{"formula": "Nb2Pd3S8", "sg": "Pbam", "xc": "r2SCAN", "calculated smallest direct gap [eV]": 0.985}
{"formula": "vacancy-ordered double perovskite Rb2TeBr6", "sg": "Fm-3m", "xc": "PBE", "density [g/cm³]": 3.781, "mean distance to the nearest neighbour [Å]": 3.003, "lattice constant a [Å]": 11.10, "mean distance from the Br site to its first shell of neighbours [Å]": 2.740, "observed": "a = 10.774 Å (synchrotron powder X-ray diffraction)"}
{"formula": "EuN2Sn", "sg": "P3m1", "case": "-3% biaxial strain in the (10-10) plane", "xc": "PBE", "density of states within about 0.2 eV of the Fermi level [states/eV per atom]": 1.089, "mean Fermi velocity [10⁵ m/s]": 0.922, "spin polarisation near the Fermi level [%]": 85.52, "largest spin moment on one atom [μB]": 6.313, "energy relative to the unstrained cell [meV/atom]": 10.55, "mean in-plane stress, positive in tension [GPa]": -3.031}
{"formula": "ordered Ti0.5Hf0.5SSe", "sg": "P2/m", "xc": "PBE+D3(BJ)", "remark": "doubtful", "density of states within about 0.2 eV of the Fermi level [states/eV per atom]": 0.149}
{"formula": "AgAuPdSn", "sg": "P3m1", "xc": "PBE", "volume [Å³/atom]": 21.8}
{"formula": "PtSe4Ta", "sg": "C2/m", "case": "at 2 GPa", "xc": "LDA", "calculated band gap [eV]": 0.00}
{"formula": "Ag2BaS2", "sg": "P-3m1", "xc": "PBEsol", "electron effective mass [m_e]": 0.16}
{"formula": "In2NP", "sg": "P-6m2", "xc": "LDA", "mean Fermi velocity [10⁵ m/s]": 2.259}
{"formula": "ClZr", "case": "two-dimensional crystal", "xc": "r2SCAN", "calculated band gap [eV]": 0.00}
{"formula": "PtS4Zr", "sg": "P2/m", "case": "+0.8% biaxial strain in the (100) plane", "xc": "PBE+D3(BJ)", "longest distance from Zr to its first shell of neighbours [Å]": 2.561, "strain normal to the (100) plane [%]": -0.678}
{"formula": "BaS2", "sg": "C2/c", "xc": "HSE06@PBE", "calculated smallest direct gap [eV]": 2.608}
{"formula": "fcc H3Y", "case": "+1.2% biaxial strain in the (001) plane", "xc": "PET-OMat-S (machine-learned potential)", "volume [Å³/atom]": 8.7, "observed": "unstrained H3Y (P-3c1): volume 9.57 Å³/atom (diffraction)"}
{"formula": "ordered W0.25Mo0.75O3", "case": "two-dimensional crystal", "xc": "PBEsol", "remark": "doubtful", "ionization potential [eV]": 8.12}
{"formula": "AsKO2", "sg": "R-3m", "xc": "MACE-MPA-0 (machine-learned potential)", "remark": "without LO-TO splitting", "highest zone-center phonon [cm-1]": 367}
{"formula": "ordered Mg0.5Zn0.5O", "sg": "P4/mmm", "case": "+2% uniaxial strain along [100], other dimensions held", "xc": "LDA", "energy relative to the unstrained cell [meV/atom]": 3.493, "uniaxial stress, positive in tension [GPa]": 6.369}
{"formula": "ordered K0.5Rb0.5YCdAs2", "sg": "Cm", "case": "+3% biaxial strain in the (001) plane", "xc": "PBE", "hole mass (harmonic mean over directions) [m_e]": 0.349}